{"compound": "zinc blende Sn0.5Ge0.5", "system": "(001)-plane biaxial strain: +1.6%, cell clamped out of plane", "method": "DFT-r2SCAN", "⟨d_NN⟩ [angstrom]": 2.682, "shortest Sn–X distance (X in the first shell) [angstrom]": 2.682, "first-shell Sn bond distance (max.) [angstrom]": 2.682}
{"compound": "rock salt ScAs", "space_group": "#225", "method": "DFT-PBE", "Poisson's ratio (Voigt–Reuss–Hill average)": 0.240, "longitudinal wave velocity of the polycrystalline aggregate [km/s]": 5.724, "polycrystalline shear wave velocity [km/s]": 3.347, "Debye temperature derived from elastic moduli [K]": 403.1}
{"compound": "hexagonal-diamond Ge", "space_group": "P63/mmc", "experiment": "Ge (Fd-3m): volume = 22.64 Å³/atom (298 K, diffraction)", "method": "PET-OMat-S (machine-learned potential)", "V/N [Å^3/atom]": 24}
{"compound": "LuAsO3", "space_group": "R-3c", "method": "DFT-PBEsol", "V/N [Å^3/atom]": 14}
{"compound": "HfNiSi", "space_group": "F-43m", "method": "PBE+SOC", "remark": "doubtful", "harmonic mean of the directional hole effective masses [mₑ]": 0.665}
{"compound": "SnTiCd2O6", "space_group": "#146", "method": "PET-OMAD-S (machine-learned potential)", "V/N [Å^3/atom]": 12}
{"compound": "α-Sn", "system": "at 6 gigapascals", "experiment": "Sn (grey, diamond, Fd-3m) at ambient pressure: density = 5.75 g/cm³ (298 K); Sn (α, diamond, Fd-3m) at ambient pressure: a = 6.491 Å (298 K)", "method": "DFT-PBEsol", "a [angstrom]": 6.303, "crystal density [g/cm^3]": 6.297, "⟨d_NN⟩ [angstrom]": 2.729, "shortest Sn–X distance (X in the first shell) [angstrom]": 2.729, "first-shell Sn bond distance (max.) [angstrom]": 2.729, "ΔV/V_0 [%]": -10.45}
{"compound": "delta-Ni2Al3", "system": "uniaxial strain ε = +1% along [0001]", "method": "LDA (VWN)", "calculated E_gap [eV]": 0.0}
{"compound": "SiC", "space_group": "#156", "system": "uniaxial strain ε = -2% along [1-100]", "experiment": "unstrained SiC (24-layer polytype, R3m): volume = 10.37 Å³/atom (diffraction)", "method": "PET-OMAD-S (machine-learned potential)", "V/N [Å^3/atom]": 11}
{"compound": "AgScS2", "space_group": "#156", "method": "DFT-r2SCAN", "V/N [Å^3/atom]": 21}
{"compound": "cubic ZnSe", "system": "uniaxial strain ε = -1% along [001]", "experiment": "unstrained ZnSe (zincblende, F-43m): hole mass = 0.6 m_e (300 K)", "method": "WC", "harmonic mean of the directional hole effective masses [mₑ]": 0.209, "E(ε) − E(0) [meV per atom]": 0.451, "uniaxial stress σ (positive in tension) [GPa]": -0.547}
{"compound": "zinc blende CdTe", "space_group": "#216", "system": "uniaxial strain ε = -3% along [111]", "experiment": "unstrained CdTe (zincblende, F-43m): hole mass = 0.63 m_e (300 K)", "method": "DFT-PBEsol", "harmonic mean of the directional hole effective masses [mₑ]": 0.163, "E(ε) − E(0) [meV per atom]": 5.125, "uniaxial stress σ (positive in tension) [GPa]": -1.488}